DFT results

DFT (LDA) predicts that ordered Zr1.5Ti1.5Hg in R32, rhombohedral has a volume of 18 Å³/atom.

PET-OMAD-S+D3(BJ) (machine-learned potential) predicts that K2PdCl4 in P4/mmm, tetragonal (ε_biax = +1.5% in the (001) plane) has a volume of 27 Å³/atom. In experiments on unstrained K2PdCl4 (P4/mmm), the volume is 28.77 Å³/atom (diffraction).

DFT (PBEsol) gives R8 Ge in R-3 a volume of 21 Å³/atom. Experiment gives Ge (Fd-3m) a volume of 22.63 Å³/atom (diffraction).

rSCAN predicts that ZrSi in Cmmm has a volume of 18 Å³/atom. Measurements on ZrSi (Cmcm) find a volume of 17.49 Å³/atom (diffraction).

DFT (PBEsol) predicts that LiNbO3 in C2/m has a volume of 12 Å³/atom. As measured, LiNbO3 (R3c) has a volume of 10.62 Å³/atom (293 K, diffraction).

rigid-ion Morse (force field) predicts that MnZrO3 in R-3 (-0.8% uniaxial strain along [1-100]) has a volume of 13 Å³/atom.

MACE-MPA-0 (machine-learned potential) gives GeSi6C in Pm, monoclinic ([010] axis strained uniaxially by +0.8%) a volume of 18 Å³/atom.

DFT (PBE) gives InB2Sb3 in Imm2 a volume of 23 Å³/atom.

PBE+D3(BJ) gives WPI in P-6m2, hexagonal a volume of 20 Å³/atom.

PET-OMAD-S (machine-learned potential) gives Pt2Mo-type VNi2 (external pressure of 4.5 GPa) a volume of 11 Å³/atom. As measured, VNi2 (Immm) at ambient pressure has a volume of 11.57 Å³/atom (diffraction).

MACE-MPA-0+D3(BJ) (machine-learned potential) predicts that MoSSe in P6_3mc, hexagonal (ε_biax = +0.8% in the (0001) plane) has a volume of 19 Å³/atom.

PET-MAD-S 1.6 (machine-learned potential) gives In4PAs3 in Pc a volume of 28 Å³/atom.

rigid-ion Morse (force field) predicts that MgO (ε_biax = +2.4% in the (111) plane) has a volume of 10 Å³/atom. In the lab, unstrained MgO (Fm-3m) shows a volume of 9.35 Å³/atom (300 K, diffraction).

DFT (PBE) predicts that CaCu5-type LaCo5 in P6/mmm, hexagonal has a volume of 15 Å³/atom. Experimentally, it has a volume of 14.96 Å³/atom (diffraction).

SCAN gives YbMg2SbBi in P3m1, trigonal ([0001] axis strained uniaxially by -2.25%) a volume of 28 Å³/atom.

DFT (PBEsol) predicts that ordered In0.5Sc0.5N in P3m1, trigonal (external pressure of 9 GPa) has a volume of 13 Å³/atom.

DFT (LDA) gives CdH2O2 in P-3m1, trigonal ([11-20] axis strained uniaxially by +3%) a volume of 9 Å³/atom. In experiments on unstrained CdH2O2 (Cm), the volume is 9.85 Å³/atom (diffraction).

DFT (PBE) gives MgGeSn2O6 in R3, rhombohedral a volume of 13 Å³/atom.

r2SCAN+SOC predicts that CoAl in P2_13, cubic has a volume of 12 Å³/atom.

PET-OMat-S (machine-learned potential) gives CoSiC in F-43m, cubic a volume of 10 Å³/atom.

rev-vdW-DF2 predicts that Mg3GeO4 in Cm, monoclinic (ε_biax = -3% in the (010) plane) has a volume of 10 Å³/atom.

DFT (PBE) predicts that ordered Zr0.4Ti0.6N in R-3m, rhombohedral ([1-100] axis strained uniaxially by +2%) has a volume of 11 Å³/atom.

DFT (r2SCAN) predicts that rutile TiO2 in P42/mnm has a volume of 10 Å³/atom. In experiments on it, the volume is 10.41 Å³/atom (diffraction).

DFT (PBE) predicts that ordered Cd0.25Zn0.75O in Pm, monoclinic (ε_biax = +3% in the (001) plane) has a volume of 14 Å³/atom.

DFT (PBE) gives BaFe2S3 in Cmcm, orthorhombic ([100] axis strained uniaxially by -0.75%) (remark: doubtful) a volume of 20 Å³/atom. When unstrained BaFe2S3 (Cmcm) is measured, the volume is 21.70 Å³/atom (diffraction).

DFT (LDA) predicts that Cd3Se2Te in P3m1, trigonal (ε_biax = +1% in the (0001) plane) has a volume of 30 Å³/atom.

DFT (PBEsol) gives Mg2Co3Cu3C2 in P-4m2, tetragonal (external pressure of 5 GPa) a volume of 11 Å³/atom.

Stillinger-Weber (force field) predicts that CdZn5S5Se in P3m1, trigonal (ε_biax = -2% in the (11-20) plane) has a volume of 21 Å³/atom.

SevenNet-l3i5 (machine-learned potential) predicts that hexagonal CdSe (external pressure of 2 GPa) has a volume of 29 Å³/atom. When CdSe (P63mc) at ambient pressure is measured, the volume is 28.05 Å³/atom (diffraction).

AM05 gives rock-salt SnSe in Fm-3m, cubic a volume of 26 Å³/atom. When it is measured, the volume is 27.27 Å³/atom (diffraction).

DFT (PBEsol) gives ordered Ga0.5In0.5N in R-3m, rhombohedral a volume of 11 Å³/atom.

PET-OMat-S (machine-learned potential) predicts that In2GaSb2Bi in Imm2, orthorhombic ([001] axis strained uniaxially by -3%) has a volume of 35 Å³/atom.